DFT results

Cs3CuO3 (space group C2/m, No. 12) by r2SCAN+U → volume 22.6 Å³/atom
RbMgBO3 (space group P213, No. 198) by r2SCAN → volume 13.9 Å³/atom
ZnHf2Zr3Ta2O16 (space group P-1, No. 2) by r2SCAN → volume 10.9 Å³/atom
ScTaCN (space group P4/nmm, No. 129) by r2SCAN → volume 11.2 Å³/atom
magnesium hydride (space group Cmce, No. 64) by HSE06+D3 → volume 10.3 Å³/atom [experiment: MgH2 (P42/mnm): volume 10.27 Å³/atom (diffraction)]
Ba2CeO4 (space group Pbam, No. 55) by r2SCAN → volume 18.6 Å³/atom
FeNiB2 (space group Amm2, No. 38) by r2SCAN → volume 8.0 Å³/atom
Ho3MnNi4Sb4 (space group P-43m) by r2SCAN → volume 20.1 Å³/atom
Ni5O6 (space group C2/m, No. 12) by r2SCAN+U → volume 9.6 Å³/atom
Bi2Ge2O7 (space group P21/c) by r2SCAN → volume 15.2 Å³/atom
Zr6TiN6H2 (space group R-3m, No. 166) by r2SCAN → volume 11.1 Å³/atom
IrPtP3S (space group P21) by r2SCAN → volume 15.4 Å³/atom
Li2BiInS4 (space group P2/c, No. 13) by r2SCAN → volume 20.3 Å³/atom
Hf3Ti2Si3B (space group P63/mcm, No. 193) by r2SCAN → volume 15.6 Å³/atom
TiTaW2C4 (space group R-3m, No. 166) by r2SCAN → volume 10.5 Å³/atom
La2Cu2O5 (space group Pnma) by r2SCAN+U → volume 13.3 Å³/atom [experiment: La2Cu2O5 (Pbam): volume 12.44 Å³/atom (10 K, diffraction)]
ScGa3S6 (space group P31, No. 144) by r2SCAN → volume 22.9 Å³/atom
Cs4Sn2Br3Cl9 (space group P4mm, No. 99) by r2SCAN → volume 33.3 Å³/atom
CuAu2TaTe4 (space group P-42m, No. 111) by r2SCAN+rVV10 → volume 28.4 Å³/atom
magnesium heptaboride (space group Imma, No. 74) by HSE06 → volume 7.8 Å³/atom [experiment: volume 7.95 Å³/atom (293 K, diffraction)]
PrScPt4 (space group F-43m, No. 216) by r2SCAN → volume 18.6 Å³/atom
B2P2O7F2 (space group P3) by r2SCAN → volume 10.8 Å³/atom
MgHf3CN3 (space group Pm-3m) by r2SCAN → volume 11.5 Å³/atom
NpMn2 (space group Fd-3m, No. 227) by r2SCAN → volume 17.2 Å³/atom [experiment: volume 15.75 Å³/atom (diffraction)]